1. SnO, sheet, -0.5% biaxial strain in its plane: HSE06 hybrid DFT ionization potential 5.9 eV
2. Mn3TeO6 (space group R-3): HSE06 hybrid DFT (remark: not the ground state) net magnetization 1.5 μB per atom
3. strontium aluminum tantalate (space group R3̄, No. 148): SevenNet-l3i5 (machine-learned potential) mean atomic volume 12 Å^3/atom
4. bismuth telluroiodide (space group P6₃mc, No. 186): PET-MAD-S 1.6+D3(BJ) (machine-learned potential) (remark: without LO-TO splitting) highest Γ-point phonon frequency 157 cm⁻¹; vs measured: BiTeI (trigonal layered ambient-pressure phase, P3m1): highest zone-centre phonon 150 cm⁻¹ (single crystal, polarised Raman spectroscopy)
5. Ti7C3N4 (space group I4mm), at 4.5 GPa: PET-MAD-S 1.6 (machine-learned potential) mean atomic volume 10 Å^3/atom
6. lanthanum yttrium oxide (space group P3̄m1, No. 164), (0001) in-plane biaxial strain of -0.8%: HSE06@PBE computed energy band gap 5.7 eV
7. pyrite-type CdS2 (space group Pa-3), +1% uniaxial strain along [111]: DFT (PBEsol) mean atomic volume 21 Å^3/atom
8. ordered In₀.₈Ga₀.₂P (space group Cm, No. 8), (010)-plane biaxial strain: +3%, cell clamped out of plane: PET-OMat-S+D3(BJ) (machine-learned potential) strain energy Es 20.95 meV per atom, average in-plane normal stress (+ tensile, − compressive) 4.273 GPa
9. Mn₂Ni₂N (space group Cmmm, No. 65): DFT (PBEsol) mean density of states in a window of roughly ±0.2 eV centred on EF 0.769 states/eV per atom, spin polarization near the Fermi level -24.06 %, highest spin moment of any atom 2.558 Bohr magnetons
10. ZrSi4Ge5 (space group I-4m2): DFT (PBE) mean atomic volume 23 Å^3/atom
11. InTe (space group C2/m): HSE06+D3(BJ) (remark: doubtful: the step to a band edge, which was taken from another method's bands, may not hold here) computed minimum direct energy gap 0.702 eV; vs measured: InTe (I4/mcm): band gap 0.22 eV (polycrystal, optical absorption)
12. W2Co2CS (space group Pmn21): SevenNet-0 (machine-learned potential) ΔEf 0.1 eV atom⁻¹
13. PtSiCSn (space group P3m1, No. 156): DFT (PBE) mean density of states in a window of roughly ±0.4 eV centred on EF 0.337 states/eV per atom
14. Zn2Mn3O5 (space group I4/mmm), on the lattice of Cd2Mn3O5: DFT (PBEsol) net magnetization 1.5 μB per atom
15. Sn3Ge5 (space group P3m1), +2.25% uniaxial strain along [11-20]: r2SCAN meta-GGA mean density of states in a window of roughly ±0.2 eV centred on EF 0.118 states/eV per atom
16. GaIn₂N₃ (space group P3m1, No. 156): PET-MAD-S 1.6 (machine-learned potential) mean atomic volume 14 Å^3/atom
17. manganese disilicide (space group I4/mcm, No. 140): DFT (PBEsol) mean atomic volume 12 Å^3/atom
18. InAuS₃ (space group Cc, No. 9), (001) in-plane biaxial strain of +1.5%: AM05 average electron effective mass 0.76 m_e
19. Cd₃GaN (space group Pm3̄m, No. 221): RPBE ΔEf 0.4 eV atom⁻¹
20. Mo₆InS₈ Chevrel phase, (0001)-plane biaxial strain: -2.25%, cell clamped out of plane: GFN1-xTB (tight binding) mean density of states in a window of roughly ±0.4 eV centred on EF 0.673 states/eV per atom, strain energy Es 10.61 meV per atom, average in-plane normal stress (+ tensile, − compressive) -4.781 GPa
21. Cu2Sb-type manganese aluminum germanide (space group P4/nmm, No. 129), uniaxial [001] strain of -1%: PET-OMat-S (machine-learned potential) strain energy Es 0.969 meV per atom, axial stress under uniaxial loading (tensile positive) -2.119 GPa
22. B2 W₀.₅Mo₀.₅: optB88-vdW (remark: without LO-TO splitting) highest Γ-point phonon frequency 172 cm⁻¹
23. CuGaW2O8 (space group P2), -4.5% biaxial strain in the (001) plane: DFT (PBE) unit-cell parameter a 4.458 angstrom, b 5.471 angstrom, unit-cell edge length c 5.186 angstrom, D_calc 8.257 g/cm3, ⟨dNN⟩ 1.884 angstrom, shortest bond length from O to its first coordination sphere 1.815 angstrom
24. Na₃Fe₃NiO₈ (space group R3̄m, No. 166): DFT (PBEsol) (remark: doubtful) mean atomic volume 10 Å^3/atom